Simulation summary

orthorhombic barium iron niobate (Ba₂FeNbO₆) [Amm2], -0.8% isotropic strain within the (001) plane; SevenNet-0 (machine-learned potential); volume 13.9 Å³/atom
WMoS3Se [P3m1], -3% biaxial strain in the (0001) plane; GFN1-xTB (tight binding) (remark: doubtful: it relaxed to a cell whose proportions differ from the given one's by over 8%); volume 16.8 Å³/atom
rock-salt rubidium fluoride; DFT-LDA; volume 20.4 Å³/atom [measured: volume = 22.43 Å³/atom (diffraction)]
orthorhombic Ti₂NbN₃ [Pmmm]; rev-vdW-DF2; volume 9.9 Å³/atom
orthorhombic W₂MoN₃ [Amm2]; r²SCAN; volume 10.2 Å³/atom
hexagonal tin carbide (SnC) [P6₃mc], +1% isotropic strain within the (0001) plane; r²SCAN; volume 16.4 Å³/atom
rhombohedral Cu₄MnFe₃O₈ [R3̄m]; PBE+U; volume 11.9 Å³/atom
GaAlP2 [P-4m2]; rSCAN; volume 20.5 Å³/atom
Ba2H3NO6 [P-62m], -1% uniaxial strain along [0001]; r²SCAN; volume 13.1 Å³/atom [measured: unstrained Ba2H3NO6 (P-62m): volume = 13.09 Å³/atom (150 K, diffraction)]
GeSiO4 [Fmmm], at 4 GPa; rigid-ion Morse (force field); volume 18.9 Å³/atom
rhombohedral Cs₂HF [R3̄m], -1.2% [0001] uniaxial strain; GGA-PBE; volume 30.5 Å³/atom
orthorhombic TaW [Cmme]; PET-OMAD-S (machine-learned potential); volume 16.6 Å³/atom